DFT results

monoclinic Ag3SnP7 (P2_1/m) / r²SCAN + spin-orbit coupling / band gap E_g including spin-orbit coupling (r2SCAN): 0.71 eV
monoclinic C7H7MnN7O (Cc) / r²SCAN+rVV10 / bulk/shear modulus ratio: 2.38 / v_l: 3.89 km/s / transverse sound velocity: 2.02 km/s / mean acoustic wave velocity: 2.26 km/s / T_D: 307 K / minimum lattice contribution to the thermal conductivity: 0.92 W/m·K
monoclinic Ca3Cu3(AsO4)4 (P2_1/c) / DFT (r2SCAN) / N_v at 300 K: 4.2e+20 cm⁻³ / valence-band separation E_v1 − E_v2 within the VBM spin channel: 0.00 eV / separation of the valence-band edges of the two spin channels: 0.27 eV
La3Rh9B2As (P-3m1) / DFT (r2SCAN) / imaginary part of the interband dielectric function at 3 eV: 16 / imaginary part of the interband dielectric function at 5 eV: 11
tetragonal Sr2Cu4SnAs3 (P-4m2) / DFT (r2SCAN) / imaginary part of the interband dielectric function at 0.5 eV: 61 / imaginary part of the interband dielectric function at 0.75 eV: 39 / imaginary part of the interband dielectric function at 1 eV: 21 / imaginary part of the interband dielectric function at 1.25 eV: 13 / imaginary part of the interband dielectric function at 1.5 eV: 7.6 / imaginary part of the interband dielectric function at 2 eV: 5.8
tetragonal Sr2Rh7P6 (P-42_1m) / DFT (r2SCAN) / volume per atom: 16.9 Å³ per atom [measured: volume 16.77 Å³/atom (diffraction)]
tetragonal Na2Cr2As2H (I4/mmm) / DFT (r2SCAN) / volume per atom: 16.6 Å³ per atom
MnAu6Zn2 (C2/m) / DFT (r2SCAN) / magnitude of m_s(Mn) with SOC: 4.13 μB
monoclinic KTlCuBr4 (P2_1/m) / r²SCAN+rVV10 / calculated band gap: 0.22 eV
orthorhombic Ti4AuIn (Cmmm) / DFT (r2SCAN) / nearest-neighbour bond length d(Au–In): 2.83 Å / Ti–Ti nearest-neighbor distance: 2.83 Å
BaLaPd2As2 (P-3m1) / DFT (r2SCAN) / shear modulus: 34.5 GPa / Young's modulus: 90.4 GPa / Poisson's ratio (μ): 0.31 / density: 7.27 g cm⁻³ / K: 76.9 GPa / universal elastic anisotropy index: 0.27
tetragonal La2NiRh4P3 (P-4m2) / DFT (r2SCAN) / occupation n_4d per Rh atom: 8.3 / E_F-referenced center of mass of the occupied Rh 4d partial DOS: -3.21 eV / occupation n_3p per P atom: 3.5 / E_F-referenced center of mass of the occupied P 3p partial DOS: -4.56 eV
monoclinic BaAg2SiSe2S2 (C2) / r²SCAN+rVV10 / magnitude of C_Q(S): 15.8 MHz / highest nuclear quadrupole resonance frequency of sulfur: 8.77 MHz
CuPd3O6 (P1) / r²SCAN+U / volume per atom: 11.3 Å³ per atom
Pa2AmO7 (R-3m) / DFT (r2SCAN) / electron DOS effective mass: 9.2 m_e / N_c at 300 K: 7e+20 cm⁻³ / energy of the next same-spin conduction band above the lowest conduction band: 0.88 eV / m_h*: 3.3 m_e / valence-band density-of-states effective mass: 4.7 m_e / N_v at 300 K: 2.6e+20 cm⁻³
rhombohedral CaYIn4O8 (R3m) / DFT (r2SCAN) / ρλ along the worst axis: 54.7 ×10⁻¹⁶ Ω m²
tetragonal Mg30CdZnO32 (P4/mmm) / DFT (r2SCAN) / mean Bader charge on magnesium atoms: 1.74 e / mean Bader charge on cadmium atoms: 1.21 e / mean Bader charge on zinc atoms: 1.31 e / mean Bader charge on oxygen atoms: -1.71 e
Nd2(C3H2O6)3·6H2O (R32) / r²SCAN+rVV10 / mean Bader charge on neodymium atoms: 2.38 e / mean Bader charge on hydrogen atoms: 0.65 e / mean Bader charge on carbon atoms: 1.55 e / mean Bader charge on oxygen atoms: -1.26 e
Th5Np3S8 (R-3m) / DFT (r2SCAN) / magnitude of m_s(Np) with SOC: 3.46 μB / net spin magnetisation including spin-orbit coupling: 12.04 μB per formula unit
Ti4N3 (I4/mmm) / DFT (r2SCAN) / width of the hyperbolic frequency range: 0.00 eV / mean imaginary dielectric constant ε₂ due to interband transitions at wavelengths of 800 to 2500 nm: 41
cubic Fr2KScBr6 (Fm-3m) / r²SCAN+rVV10 shifted to the HSE06 gap / direct optical absorption onset E_onset at 10 μm⁻¹: 5.04 eV / α_direct at λ = 589 nm: 0.00 per μm / theoretical maximum power conversion efficiency of a 0.5 μm thick solar cell from direct absorption: 0.0 %
triclinic C10H8I3N2Sb (P-1) / r²SCAN+rVV10 / shear modulus: 7.2 GPa / Young's modulus: 18.6 GPa / Poisson's ratio (μ): 0.30 / density: 3.03 g cm⁻³ / K: 11.9 GPa / universal elastic anisotropy index: 11
monoclinic Rb3Y2US6 (C2/m) / hybrid DFT (HSE06) / calculated band gap: 0.97 eV
monoclinic Ba8Sr2Ag (C2/m) / DFT (r2SCAN) / occupation n_5p per Ba atom: 6.0 / E_F-referenced center of mass of the occupied Ba 5p partial DOS: -14.66 eV / occupation n_4d per Ag atom: 9.9 / E_F-referenced center of mass of the occupied Ag 4d partial DOS: -5.19 eV